Simulation summary

| Formula | Symmetry | System | Method | Atomic volume [A^3/atom] | experiment |
|---|---|---|---|---|---|
| Sc2Ge2Te5 | P-3m1 | +1.6% biaxial strain in the (10-10) plane | DFT (LDA) | 28 | - |
| Ge3Si2C3 | Pm | +2.4% biaxial strain in the (100) plane | DFT-PBEsol | 14 | - |
| TiNb4C2N3 | R-3m | at 5 GPa | DFT-PBE | 11 | - |
| C | R-3m | -0.8% biaxial strain in the (0001) plane | DFT (LDA) | 9 | unstrained C (Fd-3m): volume = 5.67 Å³/atom (323 K, diffraction) |
| ZnGeN2 | P3m1 | - | DFT (LDA) | 11 | ZnGeN2 (Pna21): volume = 11.40 Å³/atom (diffraction) |
| MoAlN | P4/nmm | - | DFT-PBE | 12 | - |
| LaCo2Ge2 | I4/mmm | at 8 GPa | DFT (LDA) | 15 | - |
| Sr2HfSnO6 | I4/m | - | SevenNet-0 (machine-learned potential) | 14 | - |
| GaAlNP | P3m1 | -2.4% uniaxial strain along [11-20] | DFT (LDA) | 15 | - |
| InGa3O6 | Cm | -3% uniaxial strain along [100] | GFN1-xTB (tight binding) | 12 | - |
| Li3LaBi2 | P-3m1 | -2% biaxial strain in the (0001) plane | PBE+D3(BJ) | 23 | unstrained Li3LaBi2 (P-3m1): volume = 24.06 Å³/atom (200 K, diffraction) |
| La2NiZnO6 | R-3 | - | PET-OMAD-S (machine-learned potential) | 12 | - |
| GeSi3 | Cm | -3% biaxial strain in the (001) plane | Tersoff (force field) | 20 | - |
| InBi | P4/nmm | -2.4% uniaxial strain along [001] | DFT-PBEsol | 29 | unstrained InBi (P4/nmm): volume = 29.88 Å³/atom (diffraction) |
| rock-salt NbN | - | - | DFT (LDA) | 10 | volume = 10.50 Å³/atom (diffraction) |
| Ba2PbTiO6 | Fm-3m | - | MACE-MPA-0 (machine-learned potential) | 15 | - |
| CoPd3Ge2Si2 | Pm | at 9 GPa | DFT-r2SCAN | 14 | - |
| kyanite (Al2SiO5) | - | -1.5% uniaxial strain along [001] | DFT-r2SCAN | 9 | unstrained Al2SiO5 (P-1): volume = 9.19 Å³/atom (diffraction) |
| Ga2AlAs3 | I-4m2 | - | TPSS | 23 | - |
| HfTaSi2 | Pmmm | - | DFT-PBEsol | 16 | - |
| WTa3STe7 | Pm | - | rev-vdW-DF2 | 25 | - |
| Pb2HfSnO6 | P4/mmm | at 5 GPa | DFT-r2SCAN | 13 | - |
| NaAgBr2 | P4/mmm | - | DFT-PBEsol | 24 | - |
| Na5NiSO2 | P4/mmm | - | CHGNet 0.3.0 (machine-learned potential) | 19 | volume = 18.99 Å³/atom (diffraction) |